Simulation summary

Compound  Space group  System  Theory  Result  experiment
YCu6O8  Fm-3m  -  r2SCAN+U  net magnetic moment per magnetic atom with unconstrained spin directions 0.17 μB  -
LuOsPd  P1  -  r²SCAN  atomic volume 17.7 Å^3/atom  -
BaTeO3 (barium tellurite)  P2_1/m  (110) surface plane  r²SCAN  surface energy 0.30 J/m²  -
monoclinic thallium gallium selenide  C2/c  -  r²SCAN  atomic volume 28.6 Å^3/atom  volume 28.00 Å³/atom (diffraction)
SrMo6Se5S  Pm  -  r2SCAN+rVV10  bulk modulus K 51 GPa  -
MoSbS4  P1  -  r2SCAN+rVV10  D_calc 4.16 g/cc; formation energy with respect to competing phases 74 meV/atom; E_coh 4.07 eV/atom  -
CaIr2O5  P4_2/mnm  -  r²SCAN  magnetic moment per atom 0.22 μB/atom  -
RuIr2O7  Cc  -  r2SCAN+rVV10  D_calc 9.47 g/cc; formation energy with respect to competing phases 30 meV/atom; E_coh 5.13 eV/atom; D(E_F) 0.44 per eV per atom  -